DFT results

PET-OMAD-S (machine-learned potential) run on MgAg6Cl8 (space group Fm-3m) finished: average volume per atom = 21.3 Å3/atom
SevenNet-l3i5 (machine-learned potential) run on CdMg2Bi2 (space group P-3m1) finished: average volume per atom = 30.3 Å3/atom
PBE run on magnesium metagermanate (space group C2/m) finished: directional harmonic mean hole mass ⟨1/m_h*⟩⁻¹ = 2.885 m_0
PBE run on half-Heusler LuNiSb finished: average volume per atom = 20.8 Å3/atom [observed: volume 20.04 Å³/atom (diffraction)]
r²SCAN run on ε-nickel nitride, (0001) biaxial strain, ε = +2% finished: average volume per atom = 9.8 Å3/atom
rVV10 run on TaWSSe3 (space group P3m1), (11-20) biaxial strain, ε = -1.2% finished: lattice strain perpendicular to the (11-20) planes = 0.542 %
GW (G₀W₀@PBE) run on ZrO2 (space group P42/nmc), +2.4% biaxial strain in the (001) plane finished: computed lowest direct bandgap = 5.093 eV [observed: ZrO2 (tetragonal, P42/nmc): smallest direct gap 5.87 eV (film, nanostructure, 5 nm layers in Al2O3 nanolaminate, Al2O3 absorption subtracted, optical transmission and reflection)]
r²SCAN run on TaNbO5 (space group P2/m), (001) biaxial strain, ε = +1.2% finished: average volume per atom = 17.6 Å3/atom
PET-OMat-S (machine-learned potential) run on RbScO2 (space group R-3m) finished: lowest zone-center optical phonon frequency (negative if imaginary) = 84.83 cm-1
PBE run on LiC (space group Immm), (001) biaxial strain, ε = -1% finished: average volume per atom = 11.6 Å3/atom [observed: unstrained LiC (Immm): volume 11.99 Å³/atom (diffraction)]
SCAN run on nickel monoboride (space group Pnma) (remark: doubtful: it includes the strain energy of another functional's geometry) finished: formation enthalpy = -0.24 eV atom⁻¹ [observed: NiB (orthorhombic, Cmcm): formation enthalpy -46.4 kJ/mol (298 K)]
HSE06@PBE run on Al5P4As (space group I-4) finished: computed band gap E_g = 2.25 eV
PBE run on niobium digermanide (space group I4/mmm) finished: volumetric mass density = 7.960 g cm⁻³, average nearest-neighbour interatomic distance = 2.784 Å, lattice parameter along the a axis = 3.403 Å, cell parameter along the c axis = 8.578 Å, mean distance d_avg of the 10 nearest atoms from the Ge site = 2.815 Å [observed: NbGe2 (CrSi2 type, P6222): density 8.2 g/cm³ (x-ray density)]
LDA run on wurtzite aluminum nitride (space group P6_3mc), -1% strain applied along the [11-20] axis finished: computed lowest direct bandgap = 4.689 eV [observed: unstrained AlN (wurtzite, P63mc): band gap 6.2 eV (298 K)]
PBE run on KO3Br (space group R3m), (0001) biaxial strain, ε = -3% finished: lowest zone-center optical phonon frequency (negative if imaginary) = 62.85 cm-1, relative permittivity ε_r (electronic contribution, averaged over directions) = 2.767, n_∞ (orientational average) = 1.663, refractive index difference n_e − n_o = -0.135 [observed: unstrained KO3Br (trigonal, R3m): refractive index 1.678 (at 589 nm, in the basal plane)]
PBEsol run on PtPd5Ge2Si (space group Pm) finished: near-Fermi-level density of states (DOS, window half-width ≈ 0.2 eV) = 0.221 states/eV per atom